DFT results

V15Fe (Cmmm) by r2SCAN => calculated band gap 0.00 eV
ScInGaAlO6 (R3) by PBEsol => lattice constant a 5.223 Å, lattice constant c 13.12 Å, density 5.666 g/cm³, mean distance to the nearest neighbour 1.945 Å
SrPd2GaAl (I-4m2) by BLYP (remark: doubtful: it includes the strain energy of another functional's geometry) => formation energy -0.76 eV per atom
Cr5W2 (I4/mmm) by PET-OMat-S (machine-learned potential) => volume 13.0 Å³ per atom
AlBNP (C2/m), at 10 GPa by vdW-DF2 => mean electron effective mass 0.58 electron masses
GaAlP2 (C2/m) by r2SCAN => transverse speed of sound in a polycrystal 4.084 km/s, elastic Debye temperature 490.8 K
Pb2CdSn3S6 (C2/m) by WC (remark: doubtful) => hole mass (harmonic mean over directions) 0.206 m_e
GeSbTe3 (R3m), +1.5% biaxial strain in the (0001) plane by rev-vdW-DF2 => volume 30.4 Å³ per atom
InMnVF6 (P312), -3.6% uniaxial strain along [11-20], other dimensions held by rMS-RPBEl => largest spin moment on one atom 4.606 μB
LaInCl6 (C2/c) by r2SCAN+D3(BJ) => mean electron effective mass 1.04 electron masses
CdHfN2 (I41/amd) by LDA => calculated band gap 0.59 eV
strontium zirconate (R3c) by PBEsol => volume 13.8 Å³ per atom [lab value: SrZrO3 (Pnma): volume = 13.79 Å³/atom (diffraction)]